tetragonal ordered PbZr₀.₅Ti₀.₅O₃ [P4/mmm, No. 123]
functional: PBE
remark: doubtful
electron effective mass m*: 0.28 m0

MgZn2O3 [C2/m], +1.5% biaxial strain in the (001) plane
functional: PBEsol
computed direct band gap: 1.434 eV
experiment: MgZn2O3 (alloy, P63mc): band gap 3.99 eV (film, optical transmission)

orthorhombic MgAgCu [Imma, No. 74]
functional: r2SCAN
density of electronic states g(E) within roughly 0.2 eV on either side of the Fermi level: 0.369 states/eV per atom

monoclinic MnSbSe₂I [C2/m, No. 12]
functional: MACE-MPA-0 (machine-learned potential)
volume: 28.2 A^3/atom
experiment: volume 27.15 Å³/atom (153 K, diffraction)

rhombohedral ordered In₀.₄Ga₀.₆P [R3m, No. 160], at 6 gigapascals
functional: PBEsol0
computed direct band gap: 2.459 eV
experiment: In0.4Ga0.6P (alloy, F-43m): optical gap 1.85 eV (continuous film 3-3.5 nm thick on GaP(111), ion-implanted and annealed, light absorption edge extrapolation)

tetragonal FePdCo₂ [I4/mmm, No. 139]
functional: LDA
net magnetic moment μ: 1.57 Bohr magnetons per atom

orthorhombic CaCdB₄H₁₆ [Cmm2, No. 35]
functional: HSE06
computed direct band gap: 6.198 eV

zinc-blende HgSe [F-43m], -0.75% biaxial strain in the (001) plane
functional: Stillinger-Weber (force field)
remark: without LO-TO splitting
top zone-centre optical mode: 218 cm^-1
experiment: unstrained HgSe (F-43m): highest zone-centre phonon 132 cm⁻¹ (far-infrared reflectivity)

rhombohedral ordered Hf₀.₇₅Zr₀.₂₅N [R-3m, No. 166]
functional: rSCAN
density of electronic states g(E) within roughly 0.2 eV on either side of the Fermi level: 0.286 states/eV per atom

CuCrTe2 [P-4m2]
functional: SevenNet-0 (machine-learned potential)
ΔEf: -0.09 eV per atom

triclinic SrCo₂P₂O₈ [P-1, No. 2]
functional: PBE+U
highest spin moment of any atom: 2.730 μ_B

orthorhombic ordered PtGe₀.₅Si₀.₅ [Pmc2₁, No. 26], (001) in-plane biaxial strain of +1%
functional: PBE
maximum distance from Pt to its first-shell neighbors: 3.015 Å
lattice strain Δd/d0 of the (001) planes: -0.974 %

cristobalite-like boron phosphate
functional: SevenNet-0 (machine-learned potential)
remark: without LO-TO splitting
top zone-centre optical mode: 1089 cm^-1

tetragonal ordered Sc₀.₅In₀.₅Co₃N [P4/mmm, No. 123], (001) in-plane biaxial strain of -2%
functional: PBEsol
lattice strain Δd/d0 of the (001) planes: 1.617 %

orthorhombic PdNiSi₂ [Pmn2₁, No. 31], uniaxial strain ∥ [001]: -1%
functional: MACE-MPA-0 (machine-learned potential)
strain energy Es: 0.596 meV per atom
σ (uniaxial, tension positive): -1.402 GPa

trigonal PtSSe [P3m1, No. 156], P3m1 ordered phase, 40% dissimilar pairs
functional: PBE+D3(BJ)
density: 9.169 g/cm3
average nearest-neighbor distance ⟨dNN⟩: 2.454 Å
a-axis length: 3.673 Å
unit cell dimension c: 23.72 Å